DFT results

We ran the study of adsorption in BEEF-vdW (on RPBE's structures) on the (001) surface of TlNi2S2 in I4/mmm (slab: large) and found that its BEEF-vdW ensemble standard deviation of the CO adsorption energy is 0.25 eV. We ran r2SCAN meta-GGA on Li4DyAl8 in I4/mmm and found that its modulus of rigidity is 46 GPa and its Young's modulus (Y) is 112 GPa. We ran DFT-LDA on a HoErOsB6(231) slab in Pbam and found that its work function is 4.2 eV. We ran r2SCAN meta-GGA on Mg2Cr3N5 in Cmc21 and found that its net magnetization is 0.7 μ_B/atom. When Mn5FeCr6N12 in Cmmm is calculated with r2SCAN meta-GGA, the enthalpy of formation is -0.7 eV per atom. We ran the study of doping limits (r2SCAN+rVV10, against HSE06's band edges) on Ga4SbAsP2 in I-4 and found that its n-type doping limit below the conduction band minimum is -0.17 eV and its EF − EV at the p-type doping limit is -0.76 eV. When BiScO4 in P2/c is calculated with G0W0@r2SCAN (with r2SCAN's spin-orbit coupling added), the calculated difference between the direct and fundamental band gaps (G0W0+SOC) is 0.05 eV. When a neutral vacancy on the Ag sublattice in TlAgMgHgS4 in I-4 (Ag-rich) is calculated with r2SCAN meta-GGA, the ΔEf is 1.4 eV. When the (010) surface of β-ZrSi in Cmcm is calculated with r2SCAN meta-GGA (remark: on (010), next to Si and Zr, at a higher saddle than the lowest, with the bond at 1.51 Å), the r²SCAN transition state energy for dissociative chemisorption of N2 is 0.05 eV. When MnFeCo2 in P4/mmm is calculated with r2SCAN meta-GGA, the crystal density is 8.22 g/cm^3, the E_compound − E_competing phases is 19 meV/atom and the DOS at EF is 0.47 per eV per atom. We ran r2SCANh on Ca15Ge8SiO32 in P1 and found that its V/N is 14 Å3/atom. When ScNiGe3 in Cmmm is calculated with r2SCAN meta-GGA, the net magnetization is 0.0 μ_B/atom. We ran r2SCAN meta-GGA on a Co4SiP3(011) slab in Pm (remark: on the SiP side of (011), nearest to Co) and found that its Ea(H2(g) dissociative adsorption, r2SCAN) is 0.15 eV. We ran r2SCAN meta-GGA on LiZr2N3 in C2/c and found that its crystal density is 5.47 g/cm^3, its E_compound − E_competing phases is 18 meV/atom and its cohesive energy is 6.23 eV per atom. We ran r2SCAN+rVV10 on Hg9Cd11Te4S16 in P-4 and found that its modulus of rigidity is 15 GPa and its Young's modulus (Y) is 40 GPa. When Ba2SrAs2S6 in Cc is calculated with r2SCAN meta-GGA, the CB to CB+1 separation ΔE at the CBM k-point is 0.28 eV, the smallest energy separation to the next band among states near the valence band maximum is 0.00 eV, the hole effective mass in the lightest direction is 2.18 m₀, the effective hole mass mh* along the direction of largest mass is 8.83 m₀, the energy separation between the VBM and the opposite-spin valence band edge is 0.00 eV and the energy separation between the highest and second-highest valence bands at the VBM k-point is 0.15 eV. When the (001) surface of VO[BO2F(OH)] in P-1 is calculated with r2SCAN+U+rVV10, the γ_surf is 0.2 J m⁻². When HfPd2Zn2 in I4/mmm is calculated with DFT (PBEsol), the net magnetization is 0.0 μ_B/atom. When ZrTaSi in I4/mmm is calculated with r2SCAN meta-GGA, the enthalpy of formation is -0.8 eV per atom. When Mg3Sc6Hf2Te16 in R3m is calculated with r2SCAN+rVV10, the V/N is 32 Å3/atom. When a neutral vacancy on the N sublattice in Hf4C2N in C2/m is calculated with r2SCAN meta-GGA, the change in net spin moment caused by a single vacancy is 0.00 μ_B. When a Ta4GeC3(0001) slab in P63/mmc is calculated with DFT (PBEsol), the work function is 5.1 eV. We ran r2SCAN meta-GGA on Mg2VO4 in P4122 and found that its modulus of rigidity is 76 GPa and its Young's modulus (Y) is 196 GPa. When Ag2O3 in Fdd2 is calculated with r2SCAN+rVV10, the V/N is 12 Å3/atom. Experiment gives Ag2O3 (Fdd2) a volume of 12.36 Å³/atom (diffraction). We ran HSEsol on Al2GeO5 in C2/c and found that its enthalpy of formation is -2.7 eV per atom. We ran r2SCAN meta-GGA on NaCo12Ni8InGaB6 in F-43m and found that its bulk modulus B is 202 GPa. When Nb4MoTe4 in I4/m is calculated with r2SCAN+rVV10, the V/N is 23 Å3/atom. We ran r2SCAN meta-GGA on Ta5C4N in R-3m and found that its net magnetization is 0.0 μ_B/atom. When the (112) surface of Zr4ON in I41md is calculated with r2SCAN meta-GGA, the γ_surf is 2.0 J m⁻². When Zr4C3 in I4132 is calculated with r2SCAN meta-GGA, the V/N is 15 Å3/atom. We ran r2SCAN meta-GGA on Sr4O3F2 in R-3m and found that its V/N is 17 Å3/atom. We ran r2SCAN+rVV10 on Ba2ScRuAsO3 in P4/nmm and found that its crystal density is 6.34 g/cm^3, its E_compound − E_competing phases is -47 meV/atom, its cohesive energy is 6.00 eV per atom and its DOS at EF is 0.09 per eV per atom.